Task: estimate the HSE06 result for a LiCaAs(001) slab (#62) (film thickness 11.8 Å).
Answer: calculated bandgap energy 1.26 eV

Q: What does PBEsol give for YSc8 (#139)?
A: The N(E) within ~0.2 eV of EF is 1.828 states/eV per atom, the Voigt–Reuss–Hill shear modulus is 24.86 GPa, the E_VRH is 64.39 GPa, the single-crystal elastic constant C11 is 93.45 GPa, the single-crystal elastic constant C12 is 20.30 GPa and the single-crystal elastic constant C13 is 43.13 GPa.

Q: What does PET-OMat-S (machine-learned potential) give for a RuPtNiAl3(110) slab (#99) (film thickness 8.6 Å)?
A: The specific surface energy is 1.56 J/m².

Task: estimate the r2SCAN+SOC result for Ta on the Zr site (site 3 of 3) in Zr5Ru6Al (#12) (substitution level 1/10).
Answer: N(E) within ~0.4 eV of EF 0.228 states/eV per atom

When ZrSe2 (P-3m1) is measured, the ionisation energy is 6.12 eV (single crystal, (001) face, photoemission).
Task: estimate the rVV10 result for a nanosheet of zirconium diselenide (#166) (1L).
Answer: IP 5.74 eV

Q: What does optB86b-vdW give for a Sc2ZrNiAu2Al3(010) slab (#38) (film thickness 18.7 Å)?
A: The work function is 3.95 eV.

Q: What does PBEsol give for Ba substituting for W (5-fold site) in La2W2O9 (P-1) (1 in 4) (remark: doubtful: it relaxed to a cell whose proportions differ from the given one's by over 8%)?
A: The energy of substitution is 8.38 eV.

Task: estimate the PBEsol result for MnFe3Pt (#42) (remark: doubtful: the cells may differ in a second way, such as a distortion that only some of them made, so their differences needn't come from the stated change).
Answer: ρ_calc 11.36 g/cm³, average nearest-neighbour interatomic distance 2.478 Å and average distance from Pt to its 14 nearest neighbors 2.749 Å

Task: estimate the r2SCAN result for BeGeN2 (Pna21).
Answer: formation energy -0.76 eV per atom

Q: What does PBEsol+DMFT give for RuRh5Ni2 (I4/mmm)?
A: The largest local d moment surviving at long times in the paramagnet is 0.389 μ_B and the largest instantaneous d-shell magnetic moment is 1.653 μ_B.

Task: estimate the r2SCAN result for IrRh2Co5 (#20).
Answer: ρ_calc 11.58 g/cm³, average nearest-neighbour interatomic distance 2.555 Å, lattice parameter a 5.164 Å, cell length b 14.89 Å, c-axis lattice parameter 5.165 Å and average distance from Rh to its 12 nearest neighbors 2.615 Å

Task: estimate the r2SCAN result for a neutral Ba-site vacancy (12-fold site) in Ba3Sc2O7 (#139) (24-atom host supercell, chemical potentials taken from the elemental phases).
Answer: formation energy E_f 10.44 eV

Task: estimate the HSE06 result for neutral antisite Ti on the Zn sublattice in Ti4ZnN2 (#63) (42-atom host supercell).
Answer: N(E) within ~0.4 eV of EF 0.349 states/eV per atom

Task: estimate the LDA result for a caesium hexachloroosmate(111) slab (#225) (film thickness 11.7 Å) (remark: doubtful: it includes the strain energy of another functional's geometry).
Answer: specific surface energy 0.14 J/m²

Q: What does r2SCAN give for Ag6SnSb (#25)?
A: The N(E) within ~0.4 eV of EF is 0.240 states/eV per atom and the ΔE_mix vs. Pmmn Ag3Sn and Pmmn Ag3Sb is 0.958 meV/atom.

Task: estimate the r2SCAN result for TiRh4Zn2Ga (P4/mmm).
Answer: N(E) within ~0.4 eV of EF 0.235 states/eV per atom

Q: What does r2SCAN give for MgHgZnTe3 (#8)?
A: The lattice parameter a is 14.95 Å, the cell length b is 4.504 Å and the c-axis lattice parameter is 6.399 Å.

Q: What does PBEsol give for a Ti5Co7(10-10) slab (#164) (film thickness 8.2 Å)?
A: The work function is 4.17 eV.

Task: estimate the HISS+SOC result for a KAuCl2(100) slab (#12) (film thickness 4.1 Å).
Answer: IP 7.24 eV

Task: estimate the r2SCAN+rVV10 result for the (010) surface of Ge2Sb2SeTe4 (Cm) (5.9 Å film).
Answer: E_vac − E_CBM 3.81 eV

Q: What does LDA give for a V2Pd3(110) slab (#139) (film thickness 7.6 Å)?
A: The N(E) within ~0.2 eV of EF is 1.189 states/eV per atom, the spin polarization near the Fermi level is 22.68 % and the highest spin magnetic moment among all atomic sites is 1.911 μ_B.

Q: What does r2SCAN+SOC give for the (110) surface of Ta2CN (Cmc21) (12.4 Å film)?
A: The N(E) within ~0.2 eV of EF is 0.433 states/eV per atom.

Q: What does PBEsol give for Ba3PbSn2O9 (#164)?
A: The N(E) within ~0.4 eV of EF is 0.292 states/eV per atom.

Task: estimate the PBEsol result for BaSr2Bi2 (#164).
Answer: formation energy -0.93 eV per atom